Calculated properties

In<sub>4</sub>Al<sub>2</sub>NSb<sub>5</sub> (P3m1) by MACE-MPA-0 (machine-learned potential) → formation energy -0.02 eV per atom
Sr<sub>3</sub>FeO<sub>4</sub>F (I4/mcm) by PBE+U → formation energy -2.92 eV per atom
SbTe (Fm-3m) by PBEsol → formation energy 0.00 eV per atom
Co7FeNi8 (Fmmm) by LDA (remark: doubtful: it includes the strain energy of another functional's geometry) → formation energy 0.05 eV per atom
ScInO3 (I4/mcm) by PBE → formation energy -1.94 eV per atom
In<sub>3</sub>GaAsP<sub>3</sub> (Pmm2) by LDA (remark: doubtful: it includes the strain energy of another functional's geometry) → formation energy -0.24 eV per atom
antiperovskite Sc<sub>3</sub>BIn (Pm-3m) by PBEsol → formation energy -0.41 eV per atom
Ni<sub>3</sub>Au<sub>3</sub>Sn<sub>2</sub> (Pmm2) by PBEsol → formation energy -0.03 eV per atom
C15 SrRh<sub>2</sub> by PET-MAD-S 1.6 (machine-learned potential) → formation energy -0.29 eV per atom
Pd<sub>4</sub>Ni<sub>2</sub>Ge<sub>3</sub> (Amm2) by SCAN (remark: doubtful: it includes the strain energy of another functional's geometry) → formation energy -0.42 eV per atom
wurtzite SiGe (P6<sub>3</sub>mc) by MS2 → formation energy 0.06 eV per atom
HfZr<sub>3</sub>N<sub>4</sub> (Pm-3m) by PET-OMAD-S (machine-learned potential) → formation energy -1.97 eV per atom
Ga<sub>3</sub>As<sub>2</sub>Sb (P3m1) by PBEsol → formation energy -0.22 eV per atom
β-Si<sub>3</sub>N<sub>4</sub> by r2SCAN (remark: doubtful: it includes the strain energy of another functional's geometry) → formation energy -1.27 eV per atom; vs measured: formation enthalpy -828 kJ/mol (powder, 298.15 K, fluorine combustion calorimetry)
Ba2TiRuO6 (Pmm2) by PBE (remark: doubtful: it includes the strain energy of another functional's geometry) → formation energy -2.41 eV per atom
ZrTiGe<sub>2</sub> (Pmmn) by r2SCAN (remark: doubtful: it includes the strain energy of another functional's geometry) → formation energy -0.56 eV per atom
CoNi2Ge6 (P-3m1) by LDA (remark: doubtful: it includes the strain energy of another functional's geometry) → formation energy -0.18 eV per atom
ZrPb3S4Se4 (P3m1) by PBE+D3(BJ) → formation energy -0.41 eV per atom
InBP<sub>2</sub> (P-4m2) by PBE+D3 (remark: doubtful: it includes the strain energy of another functional's geometry) → formation energy 0.02 eV per atom
EuPd<sub>2</sub>PAs (P4mm) by PBE → formation energy -0.83 eV per atom
KLaHf2O6 (Fm-3m) by PBEsol → formation energy -3.31 eV per atom
CoCu<sub>2</sub> (I4/mmm) by PBEsol → formation energy 0.13 eV per atom
Zr2HfCN2 (I4/mmm) by PBE → formation energy -1.54 eV per atom
Sn<sub>4</sub>GeSi<sub>7</sub> (Cm) by r²SCAN+rVV10 (remark: doubtful: it includes the strain energy of another functional's geometry) → formation energy 0.18 eV per atom
W<sub>2</sub>MoReS<sub>8</sub> (P-6m2) by PBE+D3(BJ) → formation energy -0.81 eV per atom
HfTi2N3 (Immm) by PET-OMat-S (machine-learned potential) → formation energy -1.78 eV per atom
In2TeS (R-3m) by LAK (remark: doubtful: it includes the strain energy of another functional's geometry) → formation energy -0.41 eV per atom
Na<sub>2</sub>Se<sub>3</sub> (Cmc2<sub>1</sub>) by PBEsol → formation energy -0.65 eV per atom
CdAlTlTe<sub>4</sub> (I-4) by PBE → formation energy -0.33 eV per atom
GaAlIn2N4 (Pmm2, No. 25) by PBE+D3(BJ) → formation energy -0.17 eV per atom
Al6S7 (P21/m) by PBEsol → formation energy -0.88 eV per atom
TaWN (P3m1) by PBE → formation energy -0.32 eV per atom